4H-Ge (P63/mmc), +3% uniaxial strain along [0001] by GGA-PBEsol => volume per atom 23.3 Å³ per atom [lab value: unstrained Ge (Fd-3m): volume = 22.63 Å³/atom (298 K, diffraction)]
tetragonal CH$_4$Bi$_2$O (P$\bar{4}$2$_1$m, no. 113), at 3 GPa by r2SCAN+D3(BJ) => volume per atom 18.1 Å³ per atom
monoclinic ordered La$_2$Si$_{0.5}$Ge$_{0.5}$Br$_2$ (P2/m, no. 10) by PET-MAD-S 1.6+D3(BJ) (machine-learned potential) => volume per atom 32.3 Å³ per atom
tetragonal lanthanum phosphide (La$_2$P) (I4/mmm, no. 139), -0.75% biaxial strain in the (001) plane by r²SCAN => volume per atom 27.1 Å³ per atom
trigonal magnesium lead chloride (Mg$_2$PbCl$_6$) (P$\bar{3}$1m, no. 162) by PET-OMAD-S (machine-learned potential) => volume per atom 24.7 Å³ per atom
tetragonal SrCu$_4$Sn$_2$ intermetallic (I4/mcm, no. 140) by vdW-DF3-opt1 => volume per atom 18.2 Å³ per atom
orthorhombic ZrSi (zirconium monosilicide) (Cmmm, no. 65) by GGA-PBEsol => volume per atom 17.5 Å³ per atom [lab value: ZrSi (Cmcm): volume = 17.49 Å³/atom (diffraction)]
cubic ZrAgZn$_2$ intermetallic (Fm$\bar{3}$m, no. 225) by WC => volume per atom 16.2 Å³ per atom
monoclinic C$_4$F$_{12}$O$_5$Sb$_2$ (C2/c, no. 15), at 3 GPa by r2SCAN+D4 => volume per atom 11.9 Å³ per atom [lab value: C4F12O5Sb2 (C2/c) at ambient pressure: volume = 14.76 Å³/atom (diffraction)]
monoclinic Se (selenium) (C2/m, no. 12), at 6 GPa by optB88-vdW => volume per atom 21.8 Å³ per atom [lab value: Se (P21/c) at ambient pressure: volume = 30.13 Å³/atom (diffraction)]
monoclinic thallium telluride (Tl$_2$Te$_5$) (C2/m, no. 12) by r²SCAN => volume per atom 36.3 Å³ per atom
orthorhombic sodium aluminum germanide (Na$_4$Al$_3$Ge) (Pmm2, no. 25) by PET-OMAD-S (machine-learned potential) => volume per atom 22.5 Å³ per atom
HfIr8 (I4/mmm) by GFN1-xTB (tight binding) => volume per atom 16.6 Å³ per atom
full-Heusler Co$_2$FeSi by BEEF-vdW => volume per atom 11.2 Å³ per atom
orthorhombic ordered MgMo$_{0.75}$W$_{0.25}$N$_2$ (Imm2, no. 44), -2% biaxial strain in the (001) plane by GGA-PBEsol => volume per atom 9.3 Å³ per atom
tetragonal ScRhSnAl$_4$ intermetallic (P4/mmm, no. 123) by SOGGA => volume per atom 17.5 Å³ per atom
orthorhombic Ti$_2$Cu$_3$Ag$_3$ intermetallic (Pmm2, no. 25) by GGA-PBEsol => volume per atom 14.5 Å³ per atom
TbOF (Cmme) by PBEsol+U => volume per atom 11.8 Å³ per atom
tetragonal CTe$_2$ (carbon ditelluride) (P4$_2$/mnm, no. 136) by r2SCAN+D3(BJ) => volume per atom 36.5 Å³ per atom
rhombohedral scandium copper aluminum germanide (ScCuAl$_4$Ge$_2$) (R$\bar{3}$m, no. 166) by GGA-PBEsol => volume per atom 17.6 Å³ per atom
monoclinic ordered Tl$_2$Cd$_{0.5}$Hg$_{0.5}$Te$_2$ (P2/m, no. 10) by r²SCAN (remark: doubtful: it relaxed to a cell whose proportions differ from the given one's by over 8%) => volume per atom 37.2 Å³ per atom
cubic lithium scandium palladium germanide (LiScPdGe) (P$\bar{4}$3m, no. 215) by PET-OMat-S (machine-learned potential) => volume per atom 16.6 Å³ per atom
Ir2Sn (Pnma) by N12 => volume per atom 15.9 Å³ per atom
ScHfAu4Si2 (Amm2) by HSE06 => volume per atom 17.5 Å³ per atom
RbGeBi (P63mc) by SevenNet-0 (machine-learned potential) => volume per atom 39.0 Å³ per atom
monoclinic HgN$_3$ (mercurous azide) (P2$_1$/c, no. 14), at 1.5 GPa by rev-vdW-DF2 => volume per atom 15.6 Å³ per atom
tetragonal Hf$_2$MnPt$_9$ intermetallic (I4/mmm, no. 139) by PET-OMat-S (machine-learned potential) (remark: not the ground state) => volume per atom 15.9 Å³ per atom
hexagonal nickel nitride by SevenNet-l3i5 (machine-learned potential) => volume per atom 9.8 Å³ per atom
orthorhombic Al$_7$P$_3$As$_3$Sb (Imm2, no. 44) by GGA-PBEsol => volume per atom 22.6 Å³ per atom
orthorhombic scandium aluminum indium fluoride (Sc$_3$AlIn$_2$F$_{14}$) (Imm2, no. 44) by GGA-PBEsol => volume per atom 13.5 Å³ per atom
YCo (Cmcm) by SevenNet-0 (machine-learned potential) => volume per atom 20.2 Å³ per atom
orthorhombic lutetium copper nitride (Lu$_2$CuN$_3$) (Immm, no. 71) by r²SCAN => volume per atom 11.8 Å³ per atom